Simulation summary

* cubic Ti3NbC4 (Pm-3m, cubic): DFT (r2SCAN) atomic volume 10.4 Å^3/atom
* triclinic BaBiO3 (P-1, triclinic): DFT (PBEsol) atomic volume 16.8 Å^3/atom; vs lab value: BaBiO3 (C2/m): volume 16.42 Å³/atom (diffraction)
* rhombohedral AcGaO3 (R-3c, rhombohedral): DFT (r2SCAN) atomic volume 12.3 Å^3/atom
* monoclinic Li3In3SiTe4Se4 (P2, monoclinic): r2SCAN+rVV10 atomic volume 29.2 Å^3/atom
* orthorhombic TiGe (Pnma, orthorhombic): DFT (PBEsol) atomic volume 15.6 Å^3/atom
* CsTi20N24 (P-3m1): DFT (r2SCAN) atomic volume 12.1 Å^3/atom
* cubic Si27As4 (I-43m, cubic): DFT (r2SCAN) atomic volume 20.6 Å^3/atom
* trigonal Ta3W12MoN24 (P-31m, trigonal): DFT (r2SCAN) atomic volume 11.1 Å^3/atom
* monoclinic Cu2ZnGe5P8 (C2, monoclinic): DFT (r2SCAN) atomic volume 19.3 Å^3/atom
* monoclinic AgPd7S8 (P2/m, monoclinic): DFT (r2SCAN) atomic volume 17.6 Å^3/atom
* Hf9N4S8 (P-3m1): OFR2 atomic volume 16.4 Å^3/atom
* trigonal KY2AsTe2 (P-3m1, trigonal): r2SCAN+rVV10 atomic volume 30.9 Å^3/atom
* rhombohedral Tb7FeI12 (R-3, rhombohedral): r2SCAN+rVV10 atomic volume 36.4 Å^3/atom
* YZrGe2 (P21/m): r2SCAN+rVV10 atomic volume 20.5 Å^3/atom
* ZnAl2O4 spinel (Fd-3m): DFT (r2SCAN) atomic volume 9.4 Å^3/atom; vs lab value: volume 9.46 Å³/atom (diffraction)
* SrCaCu2Al (Imm2): DFT (r2SCAN) atomic volume 22.9 Å^3/atom
* tetragonal BaRu2B2 (I4/mmm, tetragonal): DFT (r2SCAN) atomic volume 18.1 Å^3/atom
* trigonal Ti7Si3N9 (P3m1, trigonal): DFT (r2SCAN) atomic volume 10.5 Å^3/atom
* tetragonal Fe2ReSi (I4/mmm, tetragonal): DFT (r2SCAN) atomic volume 12.1 Å^3/atom
* trigonal Pt6TiV3Te3Se9S8 (P3, trigonal): DFT (r2SCAN) atomic volume 23.0 Å^3/atom
* orthorhombic CsSc9Ir8Pt4Al5Te2 (Pmmm, orthorhombic): DFT (r2SCAN) atomic volume 18.8 Å^3/atom
* triclinic Ag31SbO16N16S8 (P1, triclinic): r2SCANh atomic volume 15.1 Å^3/atom
* cubic MgZr3N4 (Pm-3m, cubic): DFT (r2SCAN) atomic volume 11.7 Å^3/atom
* trigonal CaY2HfTe6 (P-31m, trigonal): r2SCAN+rVV10 atomic volume 33.3 Å^3/atom
* tetragonal BaCu2O2 (I41/amd, tetragonal): DFT (r2SCAN) atomic volume 16.5 Å^3/atom; vs lab value: volume 16.48 Å³/atom (diffraction)
* triclinic Co3Ni2Pt (P-1, triclinic): DFT (r2SCAN) atomic volume 11.6 Å^3/atom
* CsK2Bi2Ta3O12 (C2/m): DFT (r2SCAN) atomic volume 19.0 Å^3/atom
* ZnGa2SnAs2P2 (C2): r2SCAN+rVV10 atomic volume 22.4 Å^3/atom
* cubic Mg2RhGa (Fm-3m, cubic): DFT (r2SCAN) atomic volume 15.9 Å^3/atom
* rhombohedral Sc3Zr6C8 (R3, rhombohedral): DFT (r2SCAN) atomic volume 13.9 Å^3/atom
* orthorhombic BaTeI (Immm, orthorhombic): r2SCAN+rVV10 atomic volume 43.3 Å^3/atom
* Al3TaMo4O20 (P-1): r2SCAN+U atomic volume 14.1 Å^3/atom